Simulation summary

* WSeTe (P6_3mc, #186), two-dimensional crystal, 1L: DFT (LDA) (remark: doubtful) ionization energy 4.71 eV
* Sn2GeSi (Cm, #8), (010) face, thickness t = 5.5 Å: DFT (PBEsol) (remark: doubtful) electronic DOS in a window of about ±0.2 eV centered on the Fermi energy 0.486 states/eV per atom
* hafnium indium carbide MAX phase (P6_3/mmc, #194): DFT (PBE) electronic DOS in a window of about ±0.4 eV centered on the Fermi energy 0.277 states/eV per atom
* Si2N2O, (110) film, about 14 Å thick: DFT (LDA) calculated lowest direct bandgap 3.881 eV
* ZrTa5C6 (zirconium tantalum carbide) (C2/m, #12): PET-MAD-S 1.6 (machine-learned potential) formation energy from the elements -0.79 eV/atom
* In2GaP3 (indium gallium phosphide) (P3m1, #156), Ge on the P site (next to 4 In), doped with 16.7% germanium: DFT (r2SCAN) cell length a 4.053 Å, unit-cell parameter c 10.24 Å, doped-site bond distance d_avg, averaged over the 4 nearest neighbours 2.656 Å, change in average atomic volume 1.733 %
* ZrIrNi2Si4 (zirconium iridium nickel silicide) (Pm, #6): PET-OMat-S (machine-learned potential) formation energy from the elements -0.53 eV/atom
* MgZnO2 (R-3m), (11-20) surface, 9.1 Å film: PBE+D3(BJ) calculated bandgap energy 1.07 eV [experiment: Mg0.5Zn0.5O (alloy): band gap 4.5 eV (film, metastable solid solution)]
* Sc-Ag-Al compound ScAg2Al (Fm-3m, #225): DFT (PBEsol) cell length a 6.509 Å, ρ 6.929 g/cc, average nearest-neighbor distance 2.819 Å, shortest interatomic distance 2.819 Å [experiment: a = 6.564 Å]
* delafossite copper indium oxide, (11-20) face, thickness t = 9.9 Å: PET-MAD-S 1.6 (machine-learned potential) specific surface energy 1.06 J/m²
* TeSO6 (R-3), neutral Te vacancy, 32-atom cell: DFT (PBEsol) average nearest-neighbor outward relaxation at the defect site 0.130 Å, largest host-atom relaxation distance 0.162 Å
* MgTaNbO6 (magnesium tantalum niobium oxide) (P-42_1m, #113), (100) face, thickness t = 7.1 Å: PET-OMAD-S (machine-learned potential) specific surface energy 1.12 J/m²
* wurtzite MgTe (P63mc), (10-10) surface, 12.0 Å film: DFT (LDA) calculated lowest direct bandgap 2.226 eV [experiment: bulk MgTe (β, wurtzite, P63mc): band gap 3.49 eV (direct)]
* Au-Cu compound AuCu (P-6m2, #187), (11-20) face, thickness t = 7.1 Å: EAM (force field) specific surface energy 1.64 J/m²
* PdCoIr2Si8 (Cmmm), Cu substituting for Ir, 1 in 4: DFT (LDA) electronic DOS in a window of about ±0.4 eV centered on the Fermi energy 0.229 states/eV per atom
* Ga3PAsSb (P3m1, #156), (11-20) face, thickness t = 4.1 Å: MACE-MPA-0 (machine-learned potential) specific surface energy 0.44 J/m²
* PtCu3 (Pm-3m), (111) surface, 4.3 Å film: DFT (PBE) (remark: doubtful) electronic DOS in a window of about ±0.2 eV centered on the Fermi energy 0.459 states/eV per atom
* Ti-Ta-Al compound TiTaAl4 (Amm2, #38), neutral Al vacancy defect (site 2 of 4), cell size N_atoms = 36: DFT (PBE) electronic DOS in a window of about ±0.4 eV centered on the Fermi energy 0.454 states/eV per atom
* PtTe (platinum telluride) (P6_3/mmc, #194): DFT (PBEsol) electronic DOS in a window of about ±0.2 eV centered on the Fermi energy 0.562 states/eV per atom
* Cd2InVAs4 (cadmium indium vanadium arsenide) (I-4, #82), Tl on the Cd site (site 2 of 2), 1/8 substitution: DFT (PBE) cell length a 6.107 Å, unit-cell parameter c 11.77 Å, doped-site bond distance d_avg, averaged over the 4 nearest neighbours 2.770 Å, change in average atomic volume 0.692 %
* Sc2In2Al3N7 (scandium indium aluminum nitride) (R3m, #160), Si on the In site (site 2 of 2), doped with 16.7% silicon: DFT (r2SCAN) cell length a 3.071 Å, unit-cell parameter c 52.65 Å, doped-site bond distance d_avg, averaged over the 6 nearest neighbours 1.974 Å, change in average atomic volume -1.822 %
* B2 cesium iodide, (110) face, thickness t = 9.9 Å: DFT (PBE) calculated bandgap energy 3.27 eV [experiment: bulk CsI (B2 (CsCl-type), Pm-3m): band gap 6.3 eV]
* MoNbN2 (molybdenum niobium nitride) (P-6m2, #187), neutral Mo vacancy defect, relative to the pure elements, supercell of 36 atoms: PET-OMat-S (machine-learned potential) formation enthalpy -1.11 eV
* Hf2TaC3 (hafnium tantalum carbide) (P-3m1, #164), neutral Hf vacancy defect, cell size N_atoms = 24: DFT (PBEsol) average nearest-neighbor outward relaxation at the defect site 0.066 Å, largest host-atom relaxation distance 0.072 Å
* mercuric sulfate (HgSO4) (Pmn2_1, #31): HSE06@PBE calculated lowest direct bandgap 3.671 eV
* Ni-Ag-Cu compound NiAgCu2 (I-4m2, #119): DFT (PBEsol) wavenumber of the lowest-lying optical phonon at the Brillouin zone centre (negative if imaginary) 146.7 cm-1
* rutile vanadium dioxide, (100) face, thickness t = 11.5 Å: DFT (PBE) electronic DOS in a window of about ±0.2 eV centered on the Fermi energy 0.456 states/eV per atom, spin polarization near the Fermi level 96.07 %, maximum site-projected spin moment 1.016 Bohr magnetons
* GaInSc4Y2N8 (Fmm2, #42): DFT (PBEsol) formation energy from the elements -1.45 eV/atom
* SnSiGe2 (Fmm2, #42), (010) face, film thickness: 9.9 Å, termination: H: PBE+D3 (remark: doubtful: it includes the strain energy of another functional's geometry) surface energy referenced to the bulk and molecular H2 0.572 J/m²
* corundum-type gallium(III) oxide, (0001) face, thickness t = 6.7 Å: PBE0@PBE ionization energy 8.94 eV
* wurtzite gallium antimonide, (10-10) face, thickness t = 14.9 Å: LAK (remark: doubtful: it includes the strain energy of another functional's geometry) specific surface energy 0.46 J/m²
* HfSSe (P3m1, #156), two-dimensional crystal, 2-layer-thick film: PBE+D3(BJ) ionization energy 5.70 eV